Simulation summary

| Crystal | Symmetry | System | Functional | Remark | Result | measured |
|---|---|---|---|---|---|---|
| hexagonal BaCoO3 | - | - | AM05 | - | DOS within ~0.4 eV of E_F 0.457 states/eV per atom; spin polarization P close to the Fermi level -67.65 %; maximum atom-resolved spin moment 0.777 μ_B | ordered moment 0.53 μB (hexagonal, chains of face-sharing CoO6 octahedra, for Co, neutron powder diffraction) |
| LuTaO4 | P2/c | (001) surface, 5.2 Å film | PBE | - | ionization potential (IP) 6.8 eV | - |
| InGa2AlO6 | Cm | neutral In on the Ga site (4-fold site), 30-atom supercell, referenced to the pure elements | MACE-MPA-0 (machine-learned potential) | - | defect formation enthalpy ΔH_f 1.7 eV | - |
| Zn6S2Se3Te | P3m1 | substitutional P on the Se site (site 1 of 3), 1 of 9 replaced | r2SCAN | - | computed energy separation between the highest filled and lowest empty states 0.000 eV | - |
| PdNi | Pmmn | - | PBE | - | cell parameter a 2.700 Å; length of lattice vector b 3.641 Å; unit cell dimension c 5.406 Å; theoretical density 10.32 g/cm3; ⟨d_NN⟩ 2.549 Å; smallest interatomic separation 2.549 Å | - |
| PdPb2 (101) surface | I4/mcm | t_film = 6.7 Å | PBEsol | - | ⟨d_NN⟩ 2.794 Å; z_max − z_min of the slab's atomic positions 4.955 Å; smallest interatomic separation 2.747 Å | - |
| HfZr2S6 (10-10) surface | P-3m1 | t_film = 8.1 Å | HSE06 | - | computed band gap 2.0 eV | - |
| ordered Ga0.5Al0.5P | Pmn2_1 | - | MACE-MPA-0+D3(BJ) (machine-learned potential) | - | volume 20 Å3/atom | - |
| Al3PAs2 | P3m1 | neutral As vacancy (site 2 of 2), 54-atom supercell, referenced to the pure elements | PET-OMat-S (machine-learned potential) | - | defect formation enthalpy ΔH_f 3.6 eV | - |
| ordered In0.5Ga0.5P | P3m1 | neutral P vacancy (next to 3 Ga and 1 In), 36-site supercell | PBEsol | doubtful | M_tot per cell 0.246 μ_B; maximum atom-resolved spin moment 0.022 μ_B | - |
| MnS | Fm-3m | - | SevenNet-0 (machine-learned potential) | not the ground state | volume 17 Å3/atom | volume 17.82 Å³/atom (diffraction) |
| PtNiGeSi (110) surface | P4mm | t_film = 4.7 Å | PBE | - | workfunction 4.8 eV | - |
| ZrTiSi4 | Amm2 | - | PBE | doubtful: it includes the strain energy of another functional's geometry | formation energy from the elements -0.6 eV atom⁻¹ | - |
| SrNi2As2 (100) surface | I4/mmm | t_film = 4.2 Å | PBE | - | DOS within ~0.2 eV of E_F 0.751 states/eV per atom | - |
| ordered Sn0.5Ge0.5Te (010) surface | Cm | t_film = 12.9 Å | revPBE | - | conduction band minimum below the vacuum level 3.8 eV | - |
| Al3GaTe2Se2 | - | atomically thin sheet | PBEsol | - | computed band gap 1.5 eV | - |